Simulation summary

| crystal | space group | system | functional | result | measured |
|---|---|---|---|---|---|
| SrTiNiAs2 | C2 | - | BEEF-vdW | DOS near EF (about ±0.4 eV) 0.662 states/eV per atom; spin polarisation of the electronic states near the Fermi level 1.23 %; largest local spin magnetic moment μ_spin 0.195 μB | - |
| Ti3Pd13 | P-6m2 | keeping the Ti3Ni13 lattice | PBEsol+DMFT | largest screened d-shell local moment in the paramagnetic phase 0.089 μB; largest unscreened (instantaneous) d-shell local moment 1.624 μB | - |
| CaIrFeP2 | I-4m2 | - | DFT-PBEsol | DOS near EF (about ±0.2 eV) 0.386 states/eV per atom; isotropic shear modulus μ (Hill approximation) 94.60 GPa; Hill-averaged Young's modulus 230.7 GPa; c11 301.0 GPa; c12 116.2 GPa; c13 73.27 GPa | - |
| HfSnS4 | C2/m | - | r²SCAN+D3(BJ) | volume per atom 22.8 A^3/atom | - |
| Al3N2As | Cmc2_1 | +0.75% (001) biaxial strain | TM | effective mass of electrons 0.34 m0 | - |
| Ba2HfSTe2Se | Immm | - | CHGNet 0.3.0 (machine-learned potential) | volume per atom 33.4 A^3/atom | - |
| Ti2Si2MoC5 | P3m1 | - | DFT (LDA) | DOS near EF (about ±0.2 eV) 0.386 states/eV per atom | - |
| CdMg3Te4 | Pmm2 | - | DFT-HSE06 | volume per atom 34.1 A^3/atom | - |
| C3H5NTe2 | P-1 | at 2 GPa | PBEsol0 | calculated bandgap 3.17 eV | - |
| HfZr3Ti3Al | P3m1 | - | DFT-r2SCAN | volume per atom 20.0 A^3/atom | - |
| SnGa4S7 | Pc | +2% (001) biaxial strain | DFT-HSE06 | calculated Eg (direct) 3.199 eV | unstrained SnGa4S7 (Pc): band gap = 3.1 eV |
| Gd2Cu2In | P4/mbm | - | DFT-PBEsol | Debye temperature from elastic constants 232.5 K | - |